Simulation summary

1. monoclinic C6H12 [No. 14]: HSE06+D3 unit cell dimension a 5.269 Å, cell parameter along the b axis 11.00 Å, unit cell dimension c 10.20 Å, mass density 1.024 g cm⁻³, mean nearest-neighbour (NN) spacing 1.093 Å, cell angle beta (conventional cell) 112.6 deg [expt.: a = 5.393 Å (single crystal, 110 K, single-crystal X-ray diffraction, on the paper's own axes)]
2. rutile-type RuO2, -1% biaxial strain parallel to (001): r²SCAN unit cell dimension a 4.439 Å, unit cell dimension c 3.135 Å, mass density 7.155 g cm⁻³, mean nearest-neighbour (NN) spacing 1.923 Å, shortest center-to-vertex distance in the O coordination polyhedron 1.923 Å, largest O–ligand distance in the first coordination shell 1.984 Å [expt.: unstrained RuO2 (tetragonal, P42/mnm): a = 4.51, c = 3.11 Å, density = 6.97 g/cm³ (relative density)]